* tetragonal bismuth oxybromide, +2.4% (001) biaxial strain: DFT-LDA mean electron mass 0.43 m_e
* monoclinic ordered Ge0.5Si0.5O2 [P2_1, No. 4], -3.6% (100) biaxial strain: DFT (PBE) mean electron mass 0.56 m_e
* monoclinic Cd3Zn3S5Se [Cm, No. 8]: DFT (PBEsol) mean electron mass 0.13 m_e
* rhombohedral Pb2ZrSnO6 [R3m, No. 160], -0.8% (0001) biaxial strain: DFT-LDA mean electron mass 0.34 m_e
* hexagonal ordered GaSe0.75S0.25 [P-6m2, No. 187]: PBE+D3(BJ) mean electron mass 0.16 m_e
* cubic CsKTeCl6 [F-43m, No. 216], (111)-plane biaxial strain: +4.5%, cell clamped out of plane: vdW-DF-C09 mean electron mass 0.59 m_e
* trigonal ordered Ge0.25Si0.75 [P3m1, No. 156], +3% (0001) biaxial strain: DFT (PBEsol) (remark: doubtful: the gap is so narrow that the bands may be inverted) mean electron mass 0.13 m_e
* monoclinic ordered Na0.75Li0.25NbO3 [C2, No. 5], (001)-plane biaxial strain: +1.5%, cell clamped out of plane: DFT (PBEsol) mean electron mass 4.41 m_e
* rhombohedral LiCuIBr [R3m, No. 160]: DFT-LDA mean electron mass 0.22 m_e
* rhombohedral Cr3FeO6 [R3, No. 146]: PBEsol+U (remark: doubtful) mean electron mass 6.42 m_e
* rhombohedral ordered SnZr0.5Hf0.5O3 [R3m, No. 160]: DFT (PBE) mean electron mass 0.40 m_e
* tetragonal Sr2HfPbO6 [P4/mmm, No. 123]: DFT (PBE) mean electron mass 0.20 m_e
* Ga5AlP6 [R3]: r2SCAN+rVV10 (remark: doubtful) mean electron mass 0.33 m_e
* cubic Cs2LiBiBr6 [Fm-3m, No. 225], ε_[111] = -0.5%, uniaxial: PBE+D3 (remark: doubtful) mean electron mass 0.49 m_e
* monoclinic In2GeSiO7 [Cm, No. 8], +2% (010) biaxial strain: DFT (PBEsol) mean electron mass 0.29 m_e
* zinc-blende GaAs [F-43m], +1% biaxial strain in the (110) plane: PW91 (remark: doubtful: the gap is so narrow that the bands may be inverted) mean electron mass 0.02 m_e; vs measured: unstrained GaAs (zinc blende, F-43m): electron mass 0.067 m_e (literature value)
* monoclinic ordered Sc0.5In0.5N [C2/m, No. 12]: r2SCAN meta-GGA (remark: doubtful) mean electron mass 0.45 m_e
* ordered In0.75Ga0.25Se, sheet: MS2 mean electron mass 0.19 m_e
* beta-Li2TiO3 [C2/c], +1% biaxial strain in the (100) plane: DFT (PBEsol) (remark: doubtful) mean electron mass 1.68 m_e
* monoclinic ordered Hf0.5Ti0.5I4 [C2, No. 5]: DFT (PBE) (remark: doubtful) mean electron mass 3.84 m_e
* orthorhombic CsPbSnF5 [Fmmm, No. 69]: DFT (PBE) mean electron mass 0.66 m_e
* rhombohedral ordered In0.5GaAl0.5O3 [R3, No. 146]: DFT (PBEsol) mean electron mass 0.23 m_e
* GaAlS3 [Cm]: PBE+D3(BJ) (remark: doubtful) mean electron mass 0.59 m_e
* TiSn3S8, sheet, on the lattice of ZrSn3S8: WC mean electron mass 0.42 m_e